{"formula": "Co4P4SeS3", "sg": "R3", "case": "+1.2% biaxial strain in the (10-10) plane", "xc": "PBEsol", "strain energy E_s [meV/atom]": 4.252, "half-trace of the in-plane stress tensor (compression negative) [GPa]": 4.254}
{"formula": "CrCu₂S₄", "sg": "P-42m", "case": "+2% equibiaxial strain in (001)", "xc": "SCAN0", "calculated bandgap [eV]": 2.1}
{"formula": "Ca4Te3O", "sg": "Pm-3m", "xc": "SOGGA", "ΔE_f [eV/atom]": -1.5}
{"formula": "Rb2AsPS4", "sg": "P1", "xc": "HSE06", "highest phonon frequency at q = 0 for the cell used in the calculation [cm^-1]": 556.0, "ΔH_mix relative to RbAsS₂ (Cc) and RbPS₂ (Cc) [meV/atom]": -1.432}
{"formula": "IrTi", "sg": "Cmcm", "xc": "HSE06", "mean atomic volume [Å³ per atom]": 15, "measured": "IrTi (P4/mmm): volume 15.21 Å³/atom (diffraction)"}
{"formula": "Cl₂I₄P₃Rh₃", "sg": "Cm", "xc": "HSE06+D3(BJ)", "ΔE_f [eV/atom]": -0.7}
{"formula": "ClFMg₂O₈Ru₂", "sg": "Cm", "xc": "r2SCAN", "net spin moment [μB per atom]": 0.1}
{"formula": "CsLuO₂", "sg": "P6₃/mmc", "xc": "PBEsol0", "calculated bandgap [eV]": 4.7}
{"formula": "Sr2AsBr", "sg": "R-3m", "xc": "r2SCAN", "effective mass of electrons [m_e]": 0.44}
{"formula": "AgCu₃Ti₂", "sg": "P-6m2", "xc": "HISS", "mean atomic volume [Å³ per atom]": 14}
{"formula": "CdHgMg₂Se₅Zn", "sg": "Cm", "xc": "PBEsol", "effective mass of electrons [m_e]": 0.10}
{"formula": "Ba2ZnH6", "sg": "P-3m1", "case": "+2.4% biaxial strain in the (0001) plane, other dimensions held", "xc": "PET-MAD-S 1.6+D3(BJ) (machine-learned potential)", "strain energy E_s [meV/atom]": 5.706, "half-trace of the in-plane stress tensor (compression negative) [GPa]": 2.748}
{"formula": "Na2CdSnTe4", "sg": "I-4", "xc": "AM05+U", "hole conductivity effective mass (directional harmonic mean) [m_e]": 0.416}
{"formula": "copper(II) oxide", "sg": "P4₂/mmc", "xc": "PBEsol", "remark": "without LO-TO splitting", "top zone-centre optical mode [cm^-1]": 540, "measured": "CuO (monoclinic (tenorite), C2/c): highest zone-centre phonon 625 cm⁻¹ (powder, 300 K, Raman spectroscopy)"}
{"formula": "CTiV", "sg": "R-3m", "xc": "HISS", "calculated bandgap [eV]": 0.0}
{"formula": "HfPt₂S₁₀Ta₂", "sg": "C2/m", "case": "+0.75% equibiaxial strain in (100)", "xc": "TM", "mean density of states in a window of roughly ±0.4 eV centred on E_F [states/eV per atom]": 0.306}